ordered Ta₀.₂₅Nb₀.₇₅P [C2] ((010)-plane biaxial strain: +1.5%) was studied in PET-OMAD-S (machine-learned potential), where its cell volume per atom equals 15.8 Å³/atom.
Within PBEsol, the Ti-Nb-Co compound Ti₃NbCo₈ [P4̄m2] (-1% [110] uniaxial strain) is found to have a mean ε_trans of 0.320 %.
Within revPBE+D3(BJ), demicheleite-(Br) (bismuth sulfide bromide) [Pnma] is found to have a hole effective mass (harmonic mean over directions) of 0.905 mₑ.
Bi2Sb2Se3Te3 [Cm] (+1.5% biaxial strain in the (001) plane) was studied in PBE+D3(BJ), where its cell volume per atom equals 30.3 Å³/atom.
ordered Zr₀.₄Ti₀.₆N [R3̄m] was studied in PBEsol, where its length of lattice vector a equals 3.082 Å, its cell parameter along the c axis equals 37.63 Å, its mass density equals 6.377 g/cm^3, its mean nearest-neighbor separation equals 2.156 Å, its d_min(Ti–first shell) equals 2.135 Å and its maximum first-shell bond length around titanium equals 2.136 Å.
An isolated sheet of Hf1 S3 Se3 W2 was studied in vdW-DF (remark: doubtful), where its E_vac − E_CBM equals 5.41 eV.
C15 HfV₂ was studied in LDA, where its near-Fermi-level density of states (DOS, window half-width ≈ 0.2 eV) equals 2.220 states/eV per atom.
the titanium iridium oxide TiIrO₄ [I4̄m2] (-1% [110] uniaxial strain) was studied in CHGNet 0.3.0 (machine-learned potential), where its total energy per atom referenced to zero strain equals 0.298 meV per atom and its applied uniaxial stress (σ > 0 for tension) equals -0.788 GPa.
Within SevenNet-0 (machine-learned potential), the zirconium titanium molybdenum silicide ZrTi₂MoSi₈ [C222] (-3.6% [001] uniaxial strain) is found to have a cell volume per atom of 14.5 Å³/atom.
cubic antiperovskite Na₃OCl (ε_biax = +2% in the (111) plane, all other strains zero) was studied in GW (G₀W₀@PBEsol), where its calculated bandgap energy equals 3.93 eV.
Within PBE+U, the zinc iron nickel oxide Zn₂Fe₃NiO₈ [R3̄m] is found to have a cell volume per atom of 10.9 Å³/atom.
the Co-Ag-Cu compound CoAg₂Cu [P6̄m2] ((0001)-plane biaxial strain: +1%) was studied in EAM (force field), where its cell volume per atom equals 14.7 Å³/atom.
Within PBEsol, LaThW2B8 [Amm2] is found to have a near-Fermi-level density of states (DOS, window half-width ≈ 0.4 eV) of 0.237 states/eV per atom.
pyrite-type nickel diarsenide was studied in PET-OMAD-S (machine-learned potential), where its cell volume per atom equals 15.6 Å³/atom. Experimentally, NiAs2 (Pa-3) has a volume of 16.01 Å³/atom (diffraction).
Within r2SCAN, MgS (magnesium sulphide) [P3m1] ((0001)-plane biaxial strain: -1%) is found to have a lowest ω_opt(Γ) (< 0 if imaginary) of 35.40 cm⁻¹, a mean clamped-ion dielectric constant of 3.766, a long-wavelength refractive index n∞ averaged over polarisation directions of 1.941 and a linear birefringence (e-ray index minus o-ray index) of 0.009. Experiment gives unstrained MgS (B1, Fm-3m) a refractive index of 2.271 (at 589 nm). Experiment gives unstrained MgS (rock-salt, Fm-3m) an electronic permittivity of 5.11.
B1 Ga1 N1 P1 [Pm] was studied in PBE+SOC, where its near-Fermi-level density of states (DOS, window half-width ≈ 0.2 eV) equals 0.066 states/eV per atom.